Computed values

Task: estimate the PBEsol+D3 result for wurtzite AlN [P63mc] (+0.8% uniaxial strain along [0001]).
Answer: atomic volume 10.5 Å3/atom
In the lab, unstrained AlN (P63mc) shows a volume of 10.43 Å³/atom (diffraction).

Q: What does PBEsol+D3 give for α-Ga4GeO8 [C2/m]?
A: The calculated E_g is 2.27 eV.

Q: What does PBEsol give for B-type scandium oxide [C2/m] (+4.5% strain applied along the [001] axis)?
A: The lattice parameter along the a axis is 12.95 Å, the length of lattice vector b is 3.180 Å, the c-axis length is 8.335 Å, the ρ is 4.078 g/cc, the average nearest-neighbor distance is 2.062 Å and the shortest O–neighbor distance in the first coordination shell is 2.018 Å.
In experiments on unstrained Sc2O3 (monoclinic, C2/m), the density is 4.163 g/cm³.

Task: estimate the PBE result for Zr2VIn2 [P4/mbm].
Answer: atomic volume 22.0 Å3/atom

Task: estimate the PBE+D3(BJ) result for ScPS2Te2 [C2].
Answer: ρ 4.101 g/cc, average nearest-neighbor distance 2.277 Å, lattice parameter along the a axis 8.160 Å, length of lattice vector b 8.362 Å, c-axis length 6.061 Å and conventional-cell β 129.3 °

Q: What does PBEsol give for HgZnSiSe2S2 [P-4]?
A: The hole effective mass (harmonic mean over directions) is 0.580 m₀.

Task: estimate the LDA result for Cr3GaB4 [Pmmm].
Answer: density of states within about 0.2 eV of the Fermi energy 0.570 states/eV per atom

Task: estimate the PBE+D3(BJ) result for PbGeCS [P3m1] (biaxial ε_∥ = -1%, (0001) plane) (remark: doubtful).
Answer: density of states within about 0.2 eV of the Fermi energy 0.102 states/eV per atom

Q: What does r2SCAN give for MnFe2CoNi8 [Pmm2]?
A: The calculated E_g is 0.00 eV.

Q: What does PBE+D3(BJ) give for NbW3Se8 [Pmm2] (-1% biaxial strain in the (010) plane)?
A: The atomic volume is 19.8 Å3/atom.

Q: What does TPSS give for AlVGe2 [R3m] (remark: doubtful)?
A: The density of states within about 0.2 eV of the Fermi energy is 0.663 states/eV per atom.

Task: estimate the PBEsol result for ScIn2AlO6 [R3] (+2% strain applied along the [0001] axis) (remark: doubtful).
Answer: hole effective mass (harmonic mean over directions) 2.096 m₀